- AuAg, (11-20) film, about 9 Å thick ({110} on the underlying cubic axes), with Pd for the outermost Ag: DFT (PBEsol) density of states within about 0.2 eV of the Fermi level 0.344 states/eV per atom
- ZnZrO3 (#161): DFT-LDA mean electron effective mass 0.50 m_e
- PbFCl-type SrFBr, (100)-oriented surface, 10.4 Å slab: DFT (PBE) ionization energy 5.94 eV
- AgP2BiSe6 (R-3): PET-OMat-S+D3(BJ) (machine-learned potential) volume 24.9 Å³/atom; vs experiment: volume = 25.30 Å³/atom (293 K, diffraction)
- In2Ga3AlAs6 (#8), neutral In vacancy (V_In) (site 2 of 2), relative to the pure elements, supercell of 36 atoms: DFT-LDA (remark: doubtful: it includes the strain energy of another functional's geometry) formation energy 2.95 eV
- AgCuCl2 (#156), (11-20)-oriented surface, 3.9 Å slab: DFT (PBEsol) electron affinity 3.81 eV
- LiCoO2 (#123), F-on-O substitution (F_O) (next to 2 Co and 4 Li), 25% F-doped: optB88-vdW density of states within about 0.4 eV of the Fermi level 0.820 states/eV per atom, spin polarisation near the Fermi level -50.91 %, net spin moment of the cell 4.516 μB, largest spin moment on one atom 1.942 μB
- Sc3InGa2N6 (#156), neutral Sc-on-In antisite defect (Sc_In), relative to the pure elements, supercell of 48 atoms: PET-OMat-S+D3(BJ) (machine-learned potential) formation energy -4.53 eV
- 2H-MoTe2, sheet, 2-layer-thick film: r2SCAN+rVV10 ionization energy 5.04 eV; vs experiment: MoTe2 (P63/mmc): ionisation energy = 4.9 eV ((0001) face, photoemission)
- NaBiS2 (R-3m): DFT-LDA calculated band gap 1.26 eV; vs experiment: NaBiS2 (alloy, Fm-3m): band gap = 1.4 eV (nanostructure, optical absorption)
- MnS (#36), As-on-S substitution (As_S), 1 out of 16: DFT (PBE) lattice constant a 3.854 Å, lattice constant b 6.675 Å, lattice constant c 6.445 Å, mean distance from the doped site to its 4 nearest neighbours 2.475 Å, change in volume per atom 0.186 %
- TiAs (#194), (11-20)-oriented surface, 9.1 Å slab: DFT (PBE) surface energy 1.37 J/m2
- Li2TaNbO6 (#5): HSE06 hybrid DFT calculated band gap 5.27 eV
- wurtzite CdSe, In-on-Cd substitution (In_Cd), 1 out of 18: DFT (PBE) calculated widest gap near the Fermi level 0.430 eV, calculated gap between filled and empty levels 0.000 eV; vs experiment: undoped CdSe (α, P63mc): band gap = 1.74 eV (298 K)
- YNbO4 (#13), (001)-oriented surface, 7.9 Å slab: MACE-MPA-0+D3(BJ) (machine-learned potential) surface energy 1.12 J/m2
- fcc Ni: DFT (PBE) net magnetic moment 0.65 μB/atom; vs experiment: saturation moment per atom = 0.604 μB (fcc)